Computed values

Pd3PtP in No. 12 was studied in mBEEF, where its V/N equals 14.7 Å³/atom.
Within PET-OMat-S (machine-learned potential), MoWNbTa in No. 129 is found to have a V/N of 17.0 Å³/atom.
FeTa3 in No. 223 was studied in GGA-PBEsol, where its V/N equals 15.8 Å³/atom.
Ti2Ca3O7 in No. 36 (+1.5% biaxial strain in the (001) plane) was studied in rigid-ion Morse (force field), where its V/N equals 12.2 Å³/atom.
CH4N2Se in P21212 (at 1 GPa) was studied in r²SCAN+D3(BJ), where its V/N equals 10.8 Å³/atom.
Within AM05, BiAgCa2Se4 in No. 10 is found to have a V/N of 25.4 Å³/atom.
CO2 in No. 136 was studied in SevenNet-l3i5 (machine-learned potential), where its V/N equals 10.5 Å³/atom. Measurements on CO2 (Pa-3) find a volume of 14.82 Å³/atom (150 K, diffraction).
Ni3AgCu2Au2 in R3m was studied in SevenNet-0 (machine-learned potential), where its V/N equals 13.8 Å³/atom.
ZnTe in P42/mnm was studied in Stillinger-Weber (force field), where its V/N equals 31.3 Å³/atom. Experimentally, ZnTe (F-43m) has a volume of 28.22 Å³/atom (diffraction).
Within r²SCAN, Zr2Si in No. 140 (+1.5% uniaxial strain along [001]) is found to have a V/N of 19.5 Å³/atom. In the lab, unstrained Zr2Si (I4/mcm) shows a volume of 19.29 Å³/atom (diffraction).
Within PET-OMat-S (machine-learned potential), Cu2KCsC4 in No. 123 (+0.5% biaxial strain in the (001) plane) is found to have a V/N of 26.7 Å³/atom.
Within r²SCAN, Nb2MoO8 in Cmm2 (at 7.5 GPa) is found to have a V/N of 13.4 Å³/atom.
Cr2V3C2N3 in No. 160 was studied in GGA-PBEsol, where its V/N equals 8.5 Å³/atom.
Rh3Zn in Imm2 was studied in PET-MAD-S 1.6 (machine-learned potential), where its V/N equals 13.6 Å³/atom.
Within WC, NaCrSe2 in R-3m is found to have a V/N of 20.3 Å³/atom. Measurements on it find a volume of 20.50 Å³/atom (300 K, diffraction).
Mo3Hf4 in No. 166 was studied in SCAN+rVV10, where its V/N equals 18.2 Å³/atom.